Simulation summary

r2SCANh predicts that 10H-silicon carbide [P3m1, no. 156] has a calculated minimum vertical gap between the valence and conduction bands of 4.16 eV, a crystallographic density D$_x$ of 3.24 g/cm^3 and a signed distance to the hull of all other phases (positive above) of -316 meV atom⁻¹. As measured, SiC (4H, P63mc) has a density of 3.208 g/cm³ (288 K). As measured, SiC (cubic, F-43m) has a smallest direct gap of 6.0 eV (300 K).

HSE gives CuN$_3$Zr$_2$ [R$\bar{3}$m, no. 166] a calculated minimum vertical gap between the valence and conduction bands of 2.55 eV.

HSE gives ScSe$_6$TlZr$_2$ [R$\bar{3}$, no. 148] a calculated minimum vertical gap between the valence and conduction bands of 2.16 eV.

HSE gives ThMgAsN [P3m1] a calculated minimum vertical gap between the valence and conduction bands of 2.26 eV.

HSE gives ordered Sn$_{0.125}$Ge$_{0.25}$Si$_{0.625}$ [R$\bar{3}$m, no. 166] a calculated minimum vertical gap between the valence and conduction bands of 0.80 eV.

HSE predicts that MgMo$_6$O$_{12}$ [R$\bar{3}$, no. 148] has a calculated minimum vertical gap between the valence and conduction bands of 1.63 eV and a calculated band gap in the presence of spin-orbit coupling of 1.63 eV.

HSE predicts that Ag$_2$CdSSiTe$_3$ [Cm, no. 8] has a calculated minimum vertical gap between the valence and conduction bands of 1.27 eV.

HSE gives chalcopyrite silver aluminum selenide a calculated minimum vertical gap between the valence and conduction bands of 2.34 eV. When it is measured, the band gap is 2.5 eV.

r²SCAN gives NaAsTe2 [I41md] a calculated minimum vertical gap between the valence and conduction bands of 1.40 eV and a calculated band gap in the presence of spin-orbit coupling of 1.07 eV.

HSE predicts that Bi$_{28}$K$_4$Sn$_{11}$Sr$_{28}$ [P23, no. 195] has a calculated minimum vertical gap between the valence and conduction bands of 0.78 eV.

r2SCAN+rVV10 predicts that MgSb$_2$ [P4$_3$2$_1$2, no. 96] has a calculated minimum vertical gap between the valence and conduction bands of 0.33 eV.

HSE gives BaS8 [P2/c] a calculated minimum vertical gap between the valence and conduction bands of 3.03 eV and a calculated band gap in the presence of spin-orbit coupling of 2.90 eV.

HSE predicts that high-temperature La$_2$O$_6$W has a calculated minimum vertical gap between the valence and conduction bands of 4.36 eV.

HSE predicts that vanadium monoxide (VO) [P6$_3$/mmc, no. 194] has a calculated minimum vertical gap between the valence and conduction bands of 3.50 eV.

r2SCAN+rVV10 gives B3 magnesium sulfide a calculated minimum vertical gap between the valence and conduction bands of 4.12 eV.

HSE gives MgMnMo3O8 [P63mc] a calculated minimum vertical gap between the valence and conduction bands of 2.60 eV and a crystallographic density D$_x$ of 5.65 g/cm^3.